CuAu-ordered In0.5Ga0.5Sb (under biaxial strain of +1% in the (001) plane) was studied in PET-OMAD-S+D3(BJ) (machine-learned potential) (remark: without LO-TO splitting), where its top zone-centre optical mode equals 208 cm^-1.
Within PBE, Br2 Cs2 F4 Zr1 (space group P4/mmm, tetragonal) (remark: without LO-TO splitting) is found to have a top zone-centre optical mode of 554 cm^-1.
A sheet of HfS2 (+3% biaxial strain in its plane) was studied in PET-OMat-S (machine-learned potential) (remark: without LO-TO splitting), where its top zone-centre optical mode equals 296 cm^-1.
Al2CS (space group R3m) (+0.5% uniaxial strain along [1-100]) was studied in PET-OMAD-S (machine-learned potential) (remark: without LO-TO splitting), where its top zone-centre optical mode equals 726 cm^-1.
Within SevenNet-0 (machine-learned potential), Li1 P4 Ru6 (space group P-6m2, hexagonal) (remark: doubtful: it relaxed to a cell whose proportions differ from the given one's by over 8%; without LO-TO splitting) is found to have a top zone-centre optical mode of 340 cm^-1.
Within PBEsol, Mg1 Pd2 Ti1 (space group P4/mmm, tetragonal) (remark: without LO-TO splitting) is found to have a top zone-centre optical mode of 278 cm^-1.
Experimentally, Si0.75Ge0.25 (diamond-type random alloy, Fd-3m) has a highest zone-centre phonon of 502 cm⁻¹ (film, 300 K, Raman scattering). GeSi3 (space group P3m1) (+2% biaxial strain in the (10-10) plane) was studied in PBE (remark: without LO-TO splitting), where its top zone-centre optical mode equals 472 cm^-1.
Within PBEsol, In1 Sn1 Te2 (space group P4/mmm, tetragonal) (under biaxial strain of -1% in the (001) plane) (remark: without LO-TO splitting) is found to have a top zone-centre optical mode of 100 cm^-1.
Measurements on Si0.5Ge0.5 (diamond-type random alloy, Fd-3m) find a highest zone-centre phonon of 490 cm⁻¹ (film, 300 K, Raman scattering). Within LDA, zinc-blende SiGe (space group F-43m) (remark: without LO-TO splitting) is found to have a top zone-centre optical mode of 416 cm^-1.
Within RPBE, rock-salt HfN (space group Fm-3m, cubic) (remark: without LO-TO splitting) is found to have a top zone-centre optical mode of 474 cm^-1.
CuAu-ordered GaP0.5As0.5 (space group P-4m2, tetragonal) was studied in r²SCAN (remark: without LO-TO splitting), where its top zone-centre optical mode equals 351 cm^-1.
In experiments on AlN (F-43m), the highest zone-centre phonon is 646 cm⁻¹ (film, infrared spectroscopic ellipsometry). Within PBEsol, 2H-AlN (under an applied pressure of 5 GPa) (remark: without LO-TO splitting) is found to have a top zone-centre optical mode of 735 cm^-1.
Hf1 Mo1 O8 Ti2 (space group Pmmm, orthorhombic) was studied in PET-OMat-S (machine-learned potential) (remark: without LO-TO splitting), where its top zone-centre optical mode equals 789 cm^-1.
Within PBEsol, Be1 Te4 Zn3 (space group P3m1, trigonal) (remark: without LO-TO splitting) is found to have a top zone-centre optical mode of 462 cm^-1.
Within SevenNet-0+D3(BJ) (machine-learned potential), Al1 In1 Mg1 O4 (space group Imma, orthorhombic) (remark: without LO-TO splitting) is found to have a top zone-centre optical mode of 642 cm^-1.
Sc2InPAs2 (space group P-6m2) was studied in SevenNet-l3i5 (machine-learned potential) (remark: without LO-TO splitting), where its top zone-centre optical mode equals 370 cm^-1.